LiVCl4 (I41md)
functional: GGA-PBEsol
density: 2.828 g/cm³
mean distance to the nearest neighbour: 2.341 Å
lattice constant a: 8.020 Å
lattice constant c: 7.292 Å
mean distance from the Cl site to its 3 nearest neighbours: 2.422 Å

FeB-type MnB (Pnma), spins alternating (010) planes
functional: GGA-PBE
density: 6.635 g/cm³
mean distance to the nearest neighbour: 1.974 Å
experiment: MnB (Pnma): density = 6.2 g/cm³ (288 K)

W3TaS4Se4 (P3m1)
functional: PBE+D3(BJ)
density: 8.606 g/cm³
mean distance to the nearest neighbour: 2.476 Å
lattice constant a: 3.251 Å
lattice constant c: 24.81 Å
mean distance from the Ta site to its 6 nearest neighbours: 2.509 Å

Na2TaNbAs4 (C2/m)
functional: GGA-PBE
density: 6.136 g/cm³
mean distance to the nearest neighbour: 2.720 Å
lattice constant a: 15.75 Å
lattice constant b: 3.619 Å
lattice constant c: 5.912 Å
β of the conventional cell: 95.58 °

HfZrCr4N6 (P3m1)
functional: GGA-PBEsol
density: 8.144 g/cm³
mean distance to the nearest neighbour: 2.092 Å
lattice constant a: 3.063 Å
lattice constant c: 14.10 Å
mean distance from the Cr site to its 6 nearest neighbours: 2.085 Å

Pt3CoSi4 (Pm)
functional: GGA-PBE
density: 10.91 g/cm³
mean distance to the nearest neighbour: 2.372 Å
lattice constant a: 5.454 Å
lattice constant b: 3.539 Å
lattice constant c: 5.964 Å
β of the conventional cell: 90.42 °

CuPt-ordered GaInSb2 (R3m)
functional: GGA-PBEsol
density: 5.660 g/cm³
mean distance to the nearest neighbour: 2.690 Å
lattice constant a: 4.458 Å
lattice constant c: 21.89 Å
mean distance from the In site to its 4 nearest neighbours: 2.780 Å

Pd2Au3In2Ge3 (P2/m)
functional: GGA-PBEsol
density: 11.21 g/cm³
mean distance to the nearest neighbour: 2.657 Å
lattice constant a: 6.421 Å
lattice constant b: 2.898 Å
lattice constant c: 10.07 Å
β of the conventional cell: 98.33 °

AgAuCuIn (P3m1)
functional: GGA-PBEsol
density: 11.89 g/cm³
mean distance to the nearest neighbour: 2.739 Å
lattice constant a: 2.953 Å
lattice constant c: 8.937 Å
mean distance from the In site to its 12 nearest neighbours: 2.899 Å

C2Si (Imm2)
functional: r²SCAN
density: 3.293 g/cm³
mean distance to the nearest neighbour: 1.688 Å
lattice constant a: 2.901 Å
lattice constant b: 8.724 Å
lattice constant c: 4.152 Å
mean distance from the C site to its 4 nearest neighbours: 1.753 Å

S (elemental sulfur) (P3221)
functional: GGA-PBEsol
density: 2.205 g/cm³
mean distance to the nearest neighbour: 2.078 Å
lattice constant c: 4.406 Å
mean distance from the S site to its 2 nearest neighbours: 2.078 Å
experiment: S (S8 molecular solid, Fddd): density = 2.07 g/cm³ (298 K)

HfTiO4 (Pmmn)
functional: GGA-PBEsol
density: 7.848 g/cm³
mean distance to the nearest neighbour: 1.975 Å
lattice constant a: 3.448 Å
lattice constant b: 3.486 Å
lattice constant c: 10.22 Å
mean distance from the Ti site to its 4 nearest neighbours: 1.947 Å
experiment: HfTiO4 (Pbcn): density = 7.21 g/cm³

Co3Fe (P-6m2)
functional: GGA-PBE
density: 8.725 g/cm³
mean distance to the nearest neighbour: 2.475 Å
lattice constant a: 2.496 Å
lattice constant c: 8.206 Å
mean distance from the Fe site to its 12 nearest neighbours: 2.521 Å

NaCsGeCl6 (F-43m), +0.8% isotropic strain within the (110) plane
functional: GGA-PBEsol
density: 2.753 g/cm³
mean distance to the nearest neighbour: 2.502 Å
shortest distance from Cs to its first shell of neighbours: 3.585 Å
longest distance from Cs to its first shell of neighbours: 3.636 Å
strain normal to the (110) plane: -0.685 %

InGaAl2N4 (Pm)
functional: GGA-PBE
density: 5.007 g/cm³
mean distance to the nearest neighbour: 1.939 Å
lattice constant a: 5.641 Å
lattice constant b: 3.245 Å
lattice constant c: 5.659 Å
β of the conventional cell: 109.5 °

CaMg2Sb2 (P-3m1)
functional: GGA-PBEsol
density: 3.960 g/cm³
mean distance to the nearest neighbour: 2.920 Å
lattice constant a: 4.643 Å
lattice constant c: 7.461 Å
mean distance from the Sb site to its 7 nearest neighbours: 3.019 Å
experiment: density = 3.95 g/cm³ (Al2CaSi2 type, direct density measurement), a = 4.66, c = 7.58 Å (CaAl2Si2 type, trigonal, literature diffraction)

In3N2Sb (I-4m2)
functional: GGA-PBE
density: 6.336 g/cm³
mean distance to the nearest neighbour: 2.332 Å
mean distance from the N site to its 4 nearest neighbours: 2.220 Å

ZrGeN2 (R-3m)
functional: GGA-PBEsol
density: 6.306 g/cm³
mean distance to the nearest neighbour: 2.276 Å
lattice constant a: 3.231 Å
lattice constant c: 16.76 Å
mean distance from the Ge site to its 6 nearest neighbours: 2.455 Å

PbSnO2Te (I4mm)
functional: GGA-PBEsol
density: 8.375 g/cm³
mean distance to the nearest neighbour: 2.421 Å
lattice constant a: 3.778 Å
lattice constant c: 13.49 Å
mean distance from the Te site to its 12 nearest neighbours: 3.448 Å

ordered Hf0.75Zr0.25S2 (P-42m)
functional: GGA-PBEsol
density: 6.197 g/cm³
mean distance to the nearest neighbour: 2.504 Å
lattice constant a: 6.155 Å
lattice constant c: 6.246 Å
mean distance from the S site to its 2 nearest neighbours: 2.551 Å

SrPbS3 (R3m)
functional: GGA-PBEsol
density: 5.480 g/cm³
mean distance to the nearest neighbour: 2.818 Å
lattice constant a: 4.361 Å
lattice constant c: 21.58 Å
mean distance from the Pb site to its 6 nearest neighbours: 3.071 Å

ordered Al0.8In0.2N (R-3m)
functional: GGA-PBEsol
density: 5.324 g/cm³
mean distance to the nearest neighbour: 2.067 Å
lattice constant a: 2.946 Å
lattice constant c: 36.45 Å
mean distance from the Al site to its 6 nearest neighbours: 2.053 Å

MgNiSc4O8 (F-43m)
functional: GGA-PBEsol
density: 3.942 g/cm³
mean distance to the nearest neighbour: 2.033 Å
lattice constant a: 8.700 Å
mean distance from the Sc site to its 6 nearest neighbours: 2.105 Å

Cu2GaAlO4 (P-3m1)
functional: GGA-PBE
density: 5.510 g/cm³
mean distance to the nearest neighbour: 1.902 Å
lattice constant a: 2.951 Å
lattice constant c: 11.50 Å
mean distance from the Ga site to its 6 nearest neighbours: 1.998 Å